Computed values

Crystal & Symmetry & Case & Functional & Remark & Result & lab value \\
\hline
orthorhombic CSe2(203) slab & #64 & - & r2SCAN+rVV10 & - & surface energy 0.14 J/m² & - \\
monoclinic MnFeSi2 & #4 & - & r²SCAN & - & formation energy -0.30 eV per atom & - \\
orthorhombic SrPt2As2 & #60 & - & HSE06 & - & net magnetic moment 0.00 μB per atom & - \\
tetragonal YHf2Cu2 & #139 & - & r²SCAN & - & shear modulus 45 GPa; Young's modulus 117 GPa & - \\
orthorhombic CaRuIr(011) slab & #74 & - & r²SCAN & - & work function 2.57 eV & - \\
cubic Laves phase LuCo2 & #227 & - & r²SCAN & - & formation energy -0.20 eV per atom & - \\
rhombohedral LaFe6Ni2TlSb24 & #148 & temperature: 300 & r²SCAN & - & lattice thermal conductivity along c at 300 K by the Boltzmann equation in r2SCAN 2.62 W/(m K) & - \\
orthorhombic ScMo2C2H & #71 & - & GGA-PBEsol & - & shear modulus 136 GPa; Young's modulus 338 GPa & - \\
monoclinic Be2Ge3O8 & #12 & - & r²SCAN & - & lattice thermal conductivity along a at 300 K by the Boltzmann equation in r2SCAN 21.48 W/(m K); lattice thermal conductivity along b at 300 K by the Boltzmann equation in r2SCAN 53.90 W/(m K); lattice thermal conductivity along c at 300 K by the Boltzmann equation in r2SCAN 34.56 W/(m K); free path beyond which half of the heat is carried at 300 K by the Boltzmann equation in r2SCAN 107.0 nm; mean lattice thermal conductivity with one isotope of each element at 300 K by the Boltzmann equation in r2SCAN 38.27 W/(m K); share of the heat-carrying phonons' scattering that is by four-phonon collisions at 300 K by the Boltzmann equation in r2SCAN 2.0 % & - \\
triclinic Mg2Zn5Al2(Br2Cl)2(OH)14F4 & #2 & - & r2SCAN+rVV10 & - & bulk modulus 34 GPa & - \\
rhombohedral KHf4N5 & #166 & spin-orbit: if heavy & the Boltzmann equation for a metal (r2SCAN, scaled by Ziman's formula, with PBEsol's spin-orbit correction) & - & phonon-limited resistivity at 77 K by Ziman's formula in r2SCAN, with any correction for spin-orbit coupling 11.01 μΩ cm & - \\
orthorhombic Rb3Li4Mg4H5F10 & #65 & - & the Bethe-Salpeter equation (on r2SCAN's bands) & - & binding energy of the lowest singlet exciton by the Bethe-Salpeter equation 1.474 eV; height of the lowest singlet exciton above the lowest triplet 1111.9 meV; best-polarised oscillator strength of the first bright exciton 20.2 per nm³; total oscillator strength of the first bright exciton 6.75 per nm³; separation of the lowest singlet from the first that isn't dark 0.000 meV; height of the first bright exciton above the lowest singlet 0.000 meV & - \\
hexagonal YTa3S6 & #182 & - & HSE06 & - & net magnetic moment 0.00 μB per atom & - \\
orthorhombic GdAuO3 & #62 & - & r²SCAN & - & density 9.82 g/cm³; energy above competing phases 100 meV/atom; cohesive energy 5.13 eV/atom & - \\
orthorhombic SF4 & #43 & - & BSE on r2SCAN & - & linear dichroism of the S K edge 1.52 Mb; depth of the S K edge's first peak under the conduction band by the Bethe-Salpeter equation 7.4 eV & - \\
tetragonal TiV5Si2 & #115 & - & r²SCAN & the magnetic order is undecided & net magnetic moment 0.27 μB per atom & - \\
trigonal KHf2Ni2Bi2Sb & #156 & - & r²SCAN & - & volume 24.8 Å³ per atom & - \\
rhombohedral Sb3AsO6 & #166 & - & r2SCAN+rVV10 with the gap of HSE06, with independent particles & - & film's extinction coefficient k at 193 nm 1.43; film's refractive index n at 193 nm 2.47 & - \\
Ge4Te3Se & R3m & temperature: 900, bands: hse06, carriers: electrons, doping: 19 & perturbation theory (r2SCAN) & - & electronic permittivity, as AMSET was given it 33.3 & - \\
monoclinic ordered NiGe0.25Si0.75 & #6 & - & r²SCAN & - & net magnetic moment 0.00 μB per atom & - \\
monoclinic Zn4Si10O23F2 & #5 & - & HSEsol & - & calculated band gap 5.77 eV & - \\
L-SbOF & Pnma & - & r²SCAN & - & volume 16.9 Å³ per atom & volume 16.62 Å³/atom (diffraction) \\
cubic PbZrO3 & - & - & HSE06, on the structure from r2SCANh & - & electronic permittivity in HSE06 5.72 & PbZrO3 (Pbam): electronic permittivity 4.8 \\
orthorhombic Ni2TiTe2 & #51 & - & r²SCAN & the magnetic order is undecided & largest atomic moment 0.21 μB; magnetisation 0.00 T; size of the spin polarisation at Fermi level 0.00 %; lead of parallel spins over the best other order -4 meV per magnetic atom & - \\
orthorhombic Ta2Nb6B(131) slab & #63 & - & r²SCAN & - & work function 4.44 eV & - \\
rhombohedral InGaO3 & #161 & - & an optimally tuned hybrid (PBE-based) & - & tuned share of exact exchange at short range 23.4 %; spread of the Wannier function that it's tuned on 1.29 Å² & - \\
orthorhombic SrCu2Al2Si & #65 & - & r²SCAN & - & resistivity at 300 K of a square wire 8 nm wide in r2SCAN 25.9 μΩ cm & - \\
tetragonal BeCdSi2P4 & #82 & - & strained cells' stresses (r2SCAN) & - & longitudinal modulus, as AMSET was given it 164 GPa & - \\
RaZrSe3 & P63/mmc & (11-20) surface & r2SCAN+rVV10 & - & work function 5.15 eV & - \\
triclinic Y4Ta19Bi4Sb6O4 & #1 & - & r2SCAN, intrinsic part, bands filled at 300 K & - & spin Hall conductivity in r2SCAN -228 ħ/e S/cm; spin Hall conductivity in r2SCAN with the spin along its own flow 310 ħ/e S/cm & - \\
tetragonal Ti2Nb2In & #139 & - & r²SCAN & - & density 7.21 g/cm³; cohesive energy 5.07 eV/atom; states at Fermi level 0.899 per eV per atom & - \\
monoclinic Sc5O6 & #12 & - & r²SCAN & - & spread of the superconducting gap over the Fermi surface in r2SCAN 36 %; coherence length without defects in r2SCAN 74 nm; London penetration depth without defects in r2SCAN 54 nm; product of λ and the phonons' mean square energy in r2SCAN 917 meV²; logarithmic mean energy of the phonons that couple in r2SCAN 35.3 meV; depairing current density without defects 46 MA/cm² & - \\